First-principles data

When GdCo2Ge2 (I4/mmm) is calculated with HSE06 (remark: not the ground state; doubtful: the cell isn't fully relaxed), the volume is 16 Å^3/atom. When InSb3Se4Te2 (R3m) is calculated with HSE06 (remark: doubtful: it includes the strain energy of another functional's geometry), the enthalpy of formation is -0.2 eV atom⁻¹. We ran HSEsol on Ta2TiSiC4 (P3m1) and found that its elastic stiffness c33 is 374.8 GPa, its elastic stiffness c44 is 61.21 GPa, its νH is 0.321, its polycrystalline P-wave velocity is 6.445 km s⁻¹, its transverse acoustic velocity vT in polycrystalline form is 3.309 km s⁻¹ and its θD^el is 474.8 K. When Mg3CaSe4 (Cm) (-2.4% uniaxial strain along [010]) is calculated with vdW-DF-cx, the calculated minimum direct band gap is 2.745 eV. We ran HSE06 on BiHgCsBr3Cl3 (P1) (on the lattice of RbHgBiBr3Cl3) and found that its calculated minimum direct band gap is 3.916 eV. We ran r2SCAN on AgTiF6 (P-1) (+1% biaxial strain in the (001) plane) and found that its volume is 14 Å^3/atom. Experimentally, unstrained AgTiF6 (P-1) has a volume of 14.10 Å³/atom (diffraction). When calcium ferrite-type strontium indium oxide is calculated with r2SCAN+D3(BJ)-ATM, the enthalpy of formation is -2.3 eV atom⁻¹. When InCu3 (I4/mmm) is calculated with HSEsol, the N(E) within ~0.2 eV of EF is 0.226 states/eV per atom and the mean Fermi speed is 14.95 10⁵ m/s. When P2Se (P21/m) is calculated with r2SCAN+D3(BJ), the volume is 21 Å^3/atom. When Zr3Ir2RhAl3 (P-62m) is calculated with TM, the volume is 17 Å^3/atom. When cubic perovskite silver tantalate is calculated with PBEsol+SOC, the volume is 12 Å^3/atom. Experimentally, AgTaO3 (R3c) has a volume of 12.10 Å³/atom (diffraction). We ran OFR2 on D022 MoNi3 (I4/mmm) and found that its N(E) within ~0.2 eV of EF is 0.745 states/eV per atom and its mean Fermi speed is 3.103 10⁵ m/s. When InPd2Zn (Fm-3m) is calculated with rVV10, the volume is 17 Å^3/atom. When SnCo2Mn (Fm-3m) (+3% biaxial strain in the (001) plane) is calculated with PBEsol+SOC, the calculated energy gap is 0.0 eV. When PdTi2Zr (P4/mmm) is calculated with PBEsol, the orientationally averaged ρλ figure of merit is 11.48 10⁻¹⁶ Ω m², the in-plane ρ0 × λ (⊥ c) is 9.684 10⁻¹⁶ Ω m², the c-axis resistivity–mean free path product is 18.28 10⁻¹⁶ Ω m², the νH is 0.308, the polycrystalline P-wave velocity is 5.385 km s⁻¹ and the transverse acoustic velocity vT in polycrystalline form is 2.837 km s⁻¹. When Al3Ag2Ta (P4mm) is calculated with MACE-MPA-0 (machine-learned potential) (remark: without LO-TO splitting), the highest phonon wavenumber at q = 0 (without LO–TO splitting) is 266 1/cm.